As measured, Na3YCl6 (P21/c) has a volume of 25.23 Å³/atom (293 K, diffraction). Calculations on Na3YCl6 (sodium yttrium chloride) (No. 148) with DFT-HSE06 yield an average volume per atom of 27.0 Å³/atom.

Calculations on SrPb4Se4S (No. 71) with DFT-PBEsol yield an energy of mixing ΔE_mix (reference states: SrPb4Se5 and SrPb4S5, both in space group Immm) of 1.323 meV/atom.

Calculations on SnSeO5 (No. 15) with DFT-HSE06 yield an average volume per atom of 14.5 Å³/atom.

With HISS, we obtain for Ta(Nb) in MgNb2Ir2 intermetallic (No. 127) (1 in 12) a density of states within about 0.4 eV of the Fermi energy of 0.386 states/eV per atom.

Calculations on Vac(V)⁰ (site 3 of 3) in VTe2 (vanadium telluride) (No. 187) (36-atom cell) with rVV10 yield a density of states within about 0.4 eV of the Fermi energy of 0.682 states/eV per atom, a spin polarisation near the Fermi level of 4.80 %, a net spin magnetization integrated over the cell of 9.706 μ_B and a maximum local spin moment of 1.021 μ_B.

Calculations on a neutral C interstitial in HfTa5C6 (C2/m) (36-atom cell) with DFT-HSE06 yield a density of states within about 0.4 eV of the Fermi energy of 0.220 states/eV per atom.

Calculations on the (100) surface of ordered In0.5Al0.5Se (No. 2) (9.9 Å film) with HISS yield an electron affinity of 3.51 eV.

With DFT (LDA), we obtain for an isolated sheet of Li2PdBr6 (lithium palladium bromide) (No. 162) (4 layers) a theoretical energy band gap of 1.14 eV.

Calculations on Ca(Mg) in MgYSn2 intermetallic (No. 123) (1 in 8) with DFT-r2SCAN yield a density of states within about 0.4 eV of the Fermi energy of 0.461 states/eV per atom.

With DFT-HSE06, we obtain for the (001) surface of NbNi2 intermetallic (No. 139) (11.7 Å film) (remark: doubtful: it includes the strain energy of another functional's geometry) a specific surface energy of 2.59 J/m2.

With DFT-HSE06, we obtain for the (010) surface of PtPd5GeSi2 (Amm2) (22.3 Å film) a theoretical energy band gap of 0.00 eV.

Calculations on the (100) surface of Zr4Mn intermetallic (No. 87) (11.7 Å film) with DFT-r2SCAN yield a theoretical energy band gap of 0.00 eV.

With HISS, we obtain for Ta substituting for Sn (3-fold site) in Sn3O4 (P21/c) (1 in 12) (remark: doubtful: differences from other cells or methods may come from unequal k-meshes, smearings or other settings) a maximum local spin moment of 0.265 μ_B.

Calculations on the (110) surface of SnPtGe (tin platinum germanide) (No. 216) (8.8 Å film) with DFT-HSE06 yield a density of states within about 0.2 eV of the Fermi energy of 0.261 states/eV per atom.

With MACE-MPA-0 (machine-learned potential), we obtain for a neutral Cu vacancy in TaCuAl6 (P4/mmm) (32-atom cell, from the pure elements) a formation energy E_f of 1.35 eV.

With r2SCAN+D4, we obtain for Rb2CaZn2Se2S2 (Cm) a total (electronic + ionic) dielectric constant of 9.2.